Q: What does r2SCAN+rVV10 give for SnSe (P21/m, #11)?
A: The ρ is 6.117 g cm⁻³, the ⟨dNN⟩ is 2.751 angstrom, the unit-cell edge length a is 4.394 angstrom, the cell length b is 4.177 angstrom, the unit-cell parameter c is 6.173 angstrom and the conventional-cell β is 108.7 degrees.
In the lab, SnSe (orthorhombic, Pnma) shows a density of 6.179 g/cm³ (300 K).

Q: What does r²SCAN give for AgHf (P4/nmm, #129)?
A: The ρ is 12.37 g cm⁻³, the ⟨dNN⟩ is 2.877 angstrom, the unit-cell edge length a is 3.419 angstrom, the unit-cell parameter c is 6.578 angstrom and the average distance between Hf and its 12 nearest neighbours is 3.098 angstrom.

Q: What does HSE give for ordered ZnSe0.5S0.5 (P-4m2, #115) (m/n superlattice, m = 3, n = 3)?
A: The ρ is 4.665 g cm⁻³, the ⟨dNN⟩ is 2.402 angstrom, the unit-cell edge length a is 3.936 angstrom, the unit-cell parameter c is 16.66 angstrom, the average distance between S and its 4 nearest neighbours is 2.367 angstrom and the average distance between Se and its 4 nearest neighbours is 2.452 angstrom.

Task: estimate the r2SCAN+rVV10 result for GaAlB2N3Sb (R3m, #160) (m/n superlattice, m = 2, n = 2).
Answer: ρ 5.104 g cm⁻³, ⟨dNN⟩ 1.789 angstrom, unit-cell edge length a 2.851 angstrom, unit-cell parameter c 78.20 angstrom, nearest-neighbor distance averaged over Ga atoms 1.928 angstrom and nearest-neighbor distance averaged over Al atoms 1.855 angstrom

Task: estimate the HSE result for MgBaO4 (C2, #5).
Answer: ρ 4.630 g cm⁻³, ⟨dNN⟩ 1.766 angstrom, unit-cell edge length a 6.613 angstrom, cell length b 3.931 angstrom, unit-cell parameter c 6.948 angstrom and conventional-cell β 116.3 degrees

Task: estimate the GGA-PBEsol result for MnAsTe2 (R-3m, #166) (m/n superlattice, m = 4, n = 4).
Answer: ρ 6.806 g cm⁻³, ⟨dNN⟩ 2.812 angstrom, unit-cell edge length a 3.976 angstrom, unit-cell parameter c 82.37 angstrom, average distance between As and its 6 nearest neighbours 2.944 angstrom and average distance between Mn and its 6 nearest neighbours 2.794 angstrom

Q: What does r²SCAN give for HfMn2AsP (Pmmn) (2 + 2 superlattice)?
A: The ρ is 9.481 g cm⁻³, the ⟨dNN⟩ is 2.335 angstrom, the unit-cell edge length a is 3.879 angstrom, the cell length b is 9.100 angstrom, the unit-cell parameter c is 7.825 angstrom and the average distance between P and its 5 nearest neighbours is 2.226 angstrom.

Q: What does r²SCAN give for ordered CaMg0.75Cd0.25 (Im-3m, #229)?
A: The ρ is 2.367 g cm⁻³, the ⟨dNN⟩ is 3.402 angstrom, the unit-cell edge length a is 7.856 angstrom and the average distance between Ca and its 8 nearest neighbours is 3.402 angstrom.

Q: What does r²SCAN give for W2Nb2C3 (C2/m, #12)?
A: The ρ is 11.78 g cm⁻³, the ⟨dNN⟩ is 2.132 angstrom, the unit-cell edge length a is 10.33 angstrom, the cell length b is 3.094 angstrom, the unit-cell parameter c is 5.292 angstrom and the conventional-cell β is 100.7 degrees.

Task: estimate the r²SCAN result for Ti2CdSi (R-3m, #166).
Answer: ρ 5.261 g cm⁻³, ⟨dNN⟩ 2.586 angstrom, unit-cell edge length a 3.441 angstrom, unit-cell parameter c 21.82 angstrom and average distance between Si and its 6 nearest neighbours 2.466 angstrom

Q: What does r²SCAN give for rock salt ZnS?
A: The ρ is 4.985 g cm⁻³, the ⟨dNN⟩ is 2.532 angstrom, the unit-cell edge length a is 5.064 angstrom and the average distance between Zn and its 6 nearest neighbours is 2.532 angstrom.
Experimentally, ZnS (wurtzite 2H, P63mc) has a density of 4.09 g/cm³ (X-ray density).

Task: estimate the HSE result for Hg2ZnCdS4 (Cm) (1 + 1 superlattice).
Answer: ρ 6.049 g cm⁻³, ⟨dNN⟩ 2.454 angstrom, unit-cell edge length a 13.60 angstrom, cell length b 4.082 angstrom, unit-cell parameter c 7.096 angstrom and conventional-cell β 99.78 degrees

Task: estimate the r²SCAN result for Bi2Sn4RbCs3Sb2 (Pm, #6) (m/n superlattice, m = 2, n = 2).
Answer: ρ 5.293 g cm⁻³, ⟨dNN⟩ 3.252 angstrom, unit-cell edge length a 7.871 angstrom, cell length b 4.576 angstrom, unit-cell parameter c 28.23 angstrom and conventional-cell β 90.03 degrees

Q: What does r²SCAN give for CuPd2La2 (Cmmm, #65)?
A: The ρ is 7.909 g cm⁻³, the ⟨dNN⟩ is 2.773 angstrom, the unit-cell edge length a is 4.159 angstrom, the cell length b is 14.35 angstrom, the unit-cell parameter c is 3.899 angstrom and the average distance between Cu and its 2 nearest neighbours is 2.642 angstrom.

Q: What does r²SCAN give for Ni2ZnHgGa2 (P-4m2) (2 + 2 superlattice)?
A: The ρ is 9.016 g cm⁻³, the ⟨dNN⟩ is 2.477 angstrom, the unit-cell edge length a is 4.210 angstrom, the unit-cell parameter c is 10.87 angstrom, the average distance between Zn and its 10 nearest neighbours is 2.697 angstrom and the average distance between Hg and its 10 nearest neighbours is 2.777 angstrom.

Q: What does r²SCAN give for ordered Hf2In0.5Ga0.5 (C2/m, #12)?
A: The ρ is 12.00 g cm⁻³, the ⟨dNN⟩ is 2.939 angstrom, the unit-cell edge length a is 11.23 angstrom, the cell length b is 3.390 angstrom, the unit-cell parameter c is 6.854 angstrom and the conventional-cell β is 107.6 degrees.

Q: What does r²SCAN give for Mn2WVTa4 (P4/mmm, #123) (m/n superlattice, m = 2, n = 2)?
A: The ρ is 14.52 g cm⁻³, the ⟨dNN⟩ is 2.689 angstrom, the unit-cell edge length a is 3.113 angstrom, the unit-cell parameter c is 25.22 angstrom, the average distance between W and its 8 nearest neighbours is 2.763 angstrom and the average distance between V and its 8 nearest neighbours is 2.729 angstrom.

Q: What does r²SCAN give for Ru3VNbGe2 (R3m, #160) (m/n superlattice, m = 1, n = 1)?
A: The ρ is 9.292 g cm⁻³, the ⟨dNN⟩ is 2.548 angstrom, the unit-cell edge length a is 4.214 angstrom and the unit-cell parameter c is 20.65 angstrom.

Task: estimate the r²SCAN result for CsRbZn2Sb2 (P-3m1).
Answer: ρ 4.672 g cm⁻³, ⟨dNN⟩ 3.065 angstrom, unit-cell edge length a 4.559 angstrom, unit-cell parameter c 11.70 angstrom and average distance between Sb and its 3 nearest neighbours 2.632 angstrom

Task: estimate the r²SCAN result for InPdV4 (Cmmm, #65).
Answer: ρ 7.969 g cm⁻³, ⟨dNN⟩ 2.559 angstrom, unit-cell edge length a 3.170 angstrom, cell length b 13.17 angstrom, unit-cell parameter c 4.243 angstrom and average distance between V and its 14 nearest neighbours 2.830 angstrom

Task: estimate the r²SCAN result for Cu2TlInSe4 (P2221) (2 + 2 superlattice).
Answer: ρ 6.292 g cm⁻³, ⟨dNN⟩ 2.477 angstrom, unit-cell edge length a 5.855 angstrom, cell length b 11.77 angstrom, unit-cell parameter c 5.840 angstrom and average distance between In and its 4 nearest neighbours 2.629 angstrom

Task: estimate the r²SCAN result for Co2Fe4SiGe (P-4m2, #115) (m/n superlattice, m = 1, n = 1).
Answer: ρ 8.232 g cm⁻³, ⟨dNN⟩ 2.428 angstrom, unit-cell edge length a 3.979 angstrom, unit-cell parameter c 5.631 angstrom, average distance between Ge and its 8 nearest neighbours 2.454 angstrom and average distance between Si and its 8 nearest neighbours 2.420 angstrom

Task: estimate the GGA-PBEsol result for MgZrCo2Ni2 (P-4m2) (2 + 2 superlattice).
Answer: ρ 7.559 g cm⁻³, ⟨dNN⟩ 2.507 angstrom, unit-cell edge length a 4.771 angstrom, unit-cell parameter c 6.770 angstrom, average distance between Co and its 6 nearest neighbours 2.379 angstrom and average distance between Ni and its 6 nearest neighbours 2.398 angstrom

Q: What does r²SCAN give for SnNiLaN (P4/nmm, #129)?
A: The ρ is 7.539 g cm⁻³, the ⟨dNN⟩ is 2.294 angstrom, the unit-cell edge length a is 3.907 angstrom, the unit-cell parameter c is 9.530 angstrom and the nearest-neighbor distance averaged over Sn atoms is 2.172 angstrom.

Task: estimate the HSE result for Bi2AuCuSr4 (P4/mmm, #123) (m/n superlattice, m = 1, n = 1).
Answer: ρ 6.711 g cm⁻³, ⟨dNN⟩ 3.456 angstrom, unit-cell edge length a 5.642 angstrom, unit-cell parameter c 7.998 angstrom, average distance between Au and its 8 nearest neighbours 3.455 angstrom and average distance between Cu and its 8 nearest neighbours 3.461 angstrom

Task: estimate the GGA-PBEsol result for Cu3MgBa2Sb2P2 (Pm, #6) (m/n superlattice, m = 2, n = 2).
Answer: ρ 6.194 g cm⁻³, ⟨dNN⟩ 2.632 angstrom, unit-cell edge length a 8.943 angstrom, cell length b 4.535 angstrom, unit-cell parameter c 10.51 angstrom and conventional-cell β 90.13 degrees

Task: estimate the r²SCAN result for PtPdYb2Sb2 (P-4m2, #115) (m/n superlattice, m = 1, n = 1).
Answer: ρ 10.43 g cm⁻³, unit-cell edge length a 4.647 angstrom, unit-cell parameter c 6.572 angstrom, average distance between Pt and its 8 nearest neighbours 2.843 angstrom and average distance between Pd and its 8 nearest neighbours 2.849 angstrom

Task: estimate the r²SCAN result for Mg2AuAgY4 (P4/mmm, #123) (m/n superlattice, m = 1, n = 1).
Answer: ρ 5.856 g cm⁻³, ⟨dNN⟩ 3.190 angstrom, unit-cell edge length a 5.226 angstrom, unit-cell parameter c 7.364 angstrom, average distance between Au and its 8 nearest neighbours 3.183 angstrom and average distance between Ag and its 8 nearest neighbours 3.209 angstrom

Q: What does r²SCAN give for ordered HfTe0.5Se0.5 (Pmc21, #26)?
A: The ρ is 10.59 g cm⁻³, the ⟨dNN⟩ is 2.777 angstrom, the unit-cell edge length a is 3.603 angstrom, the cell length b is 6.753 angstrom, the unit-cell parameter c is 7.265 angstrom and the average distance between Hf and its 8 nearest neighbours is 2.929 angstrom.

Task: estimate the r²SCAN result for 3R-AlAgO2.
Answer: ρ 6.299 g cm⁻³, ⟨dNN⟩ 1.965 angstrom, unit-cell edge length a 2.879 angstrom, unit-cell parameter c 18.38 angstrom and average distance between Ag and its 2 nearest neighbours 2.110 angstrom
Measurements on it find a = 2.89, c = 18.27 Å (3-layer polytype, powder).

Task: estimate the r²SCAN result for B2 PdAl (Pm-3m).
Answer: ρ 7.795 g cm⁻³, ⟨dNN⟩ 2.643 angstrom, unit-cell edge length a 3.052 angstrom and average distance between Al and its 8 nearest neighbours 2.643 angstrom
Measurements on it find a density of 7.812 g/cm³ (cubic, phase stable above 1128 K, X-ray) and a = 3.036 Å (CsCl type, high-temperature phase).

Task: estimate the r²SCAN result for Sn2AuCuCa (P2/c, #13) (m/n superlattice, m = 2, n = 2).
Answer: ρ 7.821 g cm⁻³, ⟨dNN⟩ 2.739 angstrom, unit-cell edge length a 4.944 angstrom, cell length b 8.765 angstrom, unit-cell parameter c 11.13 angstrom and conventional-cell β 108.7 degrees